{"compound": "Al6P2As3Sb", "space_group": "Cm, #8", "method": "PBEsol", "density ρ [g/cm³]": 3.440, "average nearest-neighbor distance [angstrom]": 2.422, "a [angstrom]": 17.47, "unit cell dimension b [angstrom]": 4.022, "length of lattice vector c [angstrom]": 8.055, "conventional unit cell angle β [deg]": 103.3}
{"compound": "AlInC3N6", "space_group": "R3c, #161", "method": "PBEsol", "density ρ [g/cm³]": 3.212, "average nearest-neighbor distance [angstrom]": 1.384, "a [angstrom]": 5.781, "length of lattice vector c [angstrom]": 28.06, "Al-site bond length averaged over the 6 nearest neighbours [angstrom]": 2.010}
{"compound": "PtAs", "space_group": "P63/mmc", "method": "PBEsol", "density ρ [g/cm³]": 12.76, "average nearest-neighbor distance [angstrom]": 2.614, "a [angstrom]": 3.877, "length of lattice vector c [angstrom]": 5.400, "Pt-site bond length averaged over the 8 nearest neighbours [angstrom]": 2.636}
{"compound": "MnZrO3", "space_group": "R-3", "method": "PBEsol", "density ρ [g/cm³]": 5.391, "average nearest-neighbor distance [angstrom]": 2.053, "a [angstrom]": 5.394, "length of lattice vector c [angstrom]": 14.24, "Zr-site bond length averaged over the 6 nearest neighbours [angstrom]": 2.111}
{"compound": "HGaO2", "space_group": "Pnnm, #58", "method": "PBE", "density ρ [g/cm³]": 5.307, "average nearest-neighbor distance [angstrom]": 1.415, "a [angstrom]": 4.312, "unit cell dimension b [angstrom]": 4.960, "length of lattice vector c [angstrom]": 3.006, "d_min(Ga–any atom) [angstrom]": 2.015, "measured": "HGaO2 (orthorhombic, Pnma): density = 5.2 g/cm³"}
{"compound": "BaSrNb2O6", "space_group": "Fm-3m, #225", "system": "(001)-plane biaxial strain: +1%", "method": "LDA", "density ρ [g/cm³]": 6.410, "average nearest-neighbor distance [angstrom]": 2.179, "d_min(Nb–first shell) [angstrom]": 1.996, "maximum first-shell bond length around niobium [angstrom]": 2.027, "strain perpendicular to the (001) plane [%]": -0.530}
{"compound": "AuBiSe2", "space_group": "R-3m, #166", "method": "r2SCAN", "density ρ [g/cm³]": 9.648, "average nearest-neighbor distance [angstrom]": 2.862, "a [angstrom]": 4.171, "length of lattice vector c [angstrom]": 19.32, "Au-site bond length averaged over the 6 nearest neighbours [angstrom]": 2.824}
{"compound": "GaAl2P3", "space_group": "Cmc21", "system": "Cmc21 order with 33% unlike pairs", "method": "PBE", "density ρ [g/cm³]": 2.874, "average nearest-neighbor distance [angstrom]": 2.380, "a [angstrom]": 3.887, "unit cell dimension b [angstrom]": 20.17, "length of lattice vector c [angstrom]": 6.385}
{"compound": "RbGaSiO4", "space_group": "P6_3, #173", "method": "PBE", "density ρ [g/cm³]": 3.643, "average nearest-neighbor distance [angstrom]": 1.873, "a [angstrom]": 5.359, "length of lattice vector c [angstrom]": 9.065, "Ga-site bond length averaged over the 4 nearest neighbours [angstrom]": 1.847}
{"compound": "Ba2Bi", "space_group": "I4/mmm, #139", "method": "PBEsol", "density ρ [g/cm³]": 6.150, "average nearest-neighbor distance [angstrom]": 3.586, "a [angstrom]": 5.234, "length of lattice vector c [angstrom]": 19.07, "average Ba-site bond length (first coordination sphere) [angstrom]": 3.707}
{"compound": "Hf2Sn2PI", "space_group": "P4mm, #99", "method": "PBE", "density ρ [g/cm³]": 9.122, "average nearest-neighbor distance [angstrom]": 2.885, "a [angstrom]": 4.017, "length of lattice vector c [angstrom]": 8.486, "Sn-site bond length averaged over the 8 nearest neighbours [angstrom]": 2.954}
{"compound": "PdNi3Al4", "space_group": "P4/mmm", "method": "PBEsol", "density ρ [g/cm³]": 6.568, "average nearest-neighbor distance [angstrom]": 2.504, "a [angstrom]": 2.886, "length of lattice vector c [angstrom]": 11.86, "Pd-site bond length averaged over the 14 nearest neighbours [angstrom]": 2.769}
{"compound": "SnO2", "space_group": "Fd-3m, #227", "method": "PBE", "density ρ [g/cm³]": 2.825, "average nearest-neighbor distance [angstrom]": 1.930, "a [angstrom]": 8.915, "Sn-site bond length averaged over the 4 nearest neighbours [angstrom]": 1.930, "measured": "SnO2 (tetragonal, P42/mnm): density = 7 g/cm³"}
{"compound": "PdPtSbPb", "space_group": "P3m1, #156", "method": "PBE", "density ρ [g/cm³]": 11.88, "average nearest-neighbor distance [angstrom]": 2.778, "a [angstrom]": 4.247, "length of lattice vector c [angstrom]": 5.639, "Pb-site bond length averaged over the 6 nearest neighbours [angstrom]": 2.847}
{"compound": "NbSn2Te6", "space_group": "C2/m, #12", "method": "PBEsol", "density ρ [g/cm³]": 6.910, "average nearest-neighbor distance [angstrom]": 2.856, "a [angstrom]": 22.46, "unit cell dimension b [angstrom]": 3.804, "length of lattice vector c [angstrom]": 6.176, "conventional unit cell angle β [deg]": 93.36}
{"compound": "Ta2V2CN3", "space_group": "P-6m2, #187", "method": "PBE", "density ρ [g/cm³]": 10.68, "average nearest-neighbor distance [angstrom]": 2.132, "a [angstrom]": 3.019, "length of lattice vector c [angstrom]": 10.21, "V-site bond length averaged over the 6 nearest neighbours [angstrom]": 2.106}
{"compound": "CoNi3V8", "space_group": "Pm-3m, #221", "method": "PBE", "density ρ [g/cm³]": 6.151, "average nearest-neighbor distance [angstrom]": 2.400, "a [angstrom]": 5.577, "V-site bond length averaged over the 4 nearest neighbours [angstrom]": 2.415}
{"compound": "wurtzite InP", "method": "PBE", "density ρ [g/cm³]": 4.605, "average nearest-neighbor distance [angstrom]": 2.573, "a [angstrom]": 4.198, "length of lattice vector c [angstrom]": 6.889, "d_min(In–any atom) [angstrom]": 2.573, "measured": "InP (P63mc): a = 4.142, c = 6.801 Å (nanostructure, X-ray diffraction); InP (zincblende, F-43m): density = 4.8 g/cm³"}
{"compound": "SnSb", "space_group": "P-6m2, #187", "method": "PBEsol", "density ρ [g/cm³]": 7.568, "average nearest-neighbor distance [angstrom]": 3.256, "a [angstrom]": 3.256, "length of lattice vector c [angstrom]": 5.746, "Sn-site bond length averaged over the 12 nearest neighbours [angstrom]": 3.345, "measured": "SnSb (phase not stated): density = 6.94 g/cm³"}
{"compound": "Mn2FePtNi4", "space_group": "Pmm2, #25", "method": "PBEsol", "density ρ [g/cm³]": 10.80, "average nearest-neighbor distance [angstrom]": 2.490, "a [angstrom]": 3.574, "unit cell dimension b [angstrom]": 3.581, "length of lattice vector c [angstrom]": 7.156, "Fe-site bond length averaged over the 12 nearest neighbours [angstrom]": 2.528}
{"compound": "GaBSb2", "space_group": "P3m1, #156", "method": "PBE", "density ρ [g/cm³]": 5.647, "average nearest-neighbor distance [angstrom]": 2.408, "a [angstrom]": 4.028, "length of lattice vector c [angstrom]": 6.783, "B-site bond length averaged over the 4 nearest neighbours [angstrom]": 2.400}
{"compound": "Ga4Te3S", "space_group": "Cmmm", "method": "PBE", "density ρ [g/cm³]": 5.277, "average nearest-neighbor distance [angstrom]": 2.746, "a [angstrom]": 6.611, "unit cell dimension b [angstrom]": 11.48, "length of lattice vector c [angstrom]": 11.50, "average Ga-site bond length (first coordination sphere) [angstrom]": 3.174}
{"compound": "SnC", "space_group": "P6_3/mmc, #194", "method": "PBE+D3(BJ)", "density ρ [g/cm³]": 4.843, "average nearest-neighbor distance [angstrom]": 2.071, "a [angstrom]": 3.587, "Sn-site bond length averaged over the 3 nearest neighbours [angstrom]": 2.071}
{"compound": "SnCd4S4Se", "space_group": "R3m, #160", "method": "rev-vdW-DF2", "density ρ [g/cm³]": 5.984, "average nearest-neighbor distance [angstrom]": 2.756, "a [angstrom]": 3.933, "length of lattice vector c [angstrom]": 48.20}
{"compound": "GeZnO2", "space_group": "Pmma", "method": "rVV10", "density ρ [g/cm³]": 4.504, "average nearest-neighbor distance [angstrom]": 2.047, "a [angstrom]": 5.404, "unit cell dimension b [angstrom]": 5.445, "length of lattice vector c [angstrom]": 4.260, "Ge-site bond length averaged over the 4 nearest neighbours [angstrom]": 2.120}
{"compound": "ordered PbS0.5Se0.5", "space_group": "R-3m, #166", "method": "PBE", "density ρ [g/cm³]": 7.677, "average nearest-neighbor distance [angstrom]": 3.032, "a [angstrom]": 4.315, "length of lattice vector c [angstrom]": 21.14, "d_min(Pb–any atom) [angstrom]": 3.013}
{"compound": "Cs2CuInCl6", "space_group": "P-3m1, #164", "method": "PBEsol", "density ρ [g/cm³]": 3.969, "average nearest-neighbor distance [angstrom]": 2.741, "a [angstrom]": 7.226, "length of lattice vector c [angstrom]": 6.079, "In-site bond length averaged over the 6 nearest neighbours [angstrom]": 2.520}
{"compound": "ordered PtGe0.25Si0.75", "space_group": "R3m, #160", "method": "PBE", "density ρ [g/cm³]": 12.48, "average nearest-neighbor distance [angstrom]": 2.516, "a [angstrom]": 7.044, "length of lattice vector c [angstrom]": 8.703, "Pt-site bond length averaged over the 13 nearest neighbours [angstrom]": 2.977}
{"compound": "CoNi2AgAl4", "space_group": "P4/mmm, #123", "method": "LDA", "density ρ [g/cm³]": 6.614, "average nearest-neighbor distance [angstrom]": 2.485, "a [angstrom]": 4.047, "length of lattice vector c [angstrom]": 6.012, "Co-site bond length averaged over the 8 nearest neighbours [angstrom]": 2.448}
{"compound": "ReMoS3Se", "space_group": "P3m1, #156", "method": "PBE+D3(BJ)", "density ρ [g/cm³]": 7.249, "average nearest-neighbor distance [angstrom]": 2.417, "a [angstrom]": 3.133, "length of lattice vector c [angstrom]": 12.32, "Re-site bond length averaged over the 6 nearest neighbours [angstrom]": 2.473}
{"compound": "Pb3HfTi2O9", "space_group": "P4mm, #99", "method": "PBE", "density ρ [g/cm³]": 8.174, "average nearest-neighbor distance [angstrom]": 2.038, "a [angstrom]": 3.932, "length of lattice vector c [angstrom]": 13.66, "Hf-site bond length averaged over the 5 nearest neighbours [angstrom]": 2.029}
{"compound": "ordered Hg0.5Zn0.5Te", "space_group": "P3m1, #156", "method": "PBE", "density ρ [g/cm³]": 6.533, "average nearest-neighbor distance [angstrom]": 2.742, "a [angstrom]": 4.535, "length of lattice vector c [angstrom]": 22.31, "Hg-site bond length averaged over the 4 nearest neighbours [angstrom]": 2.843}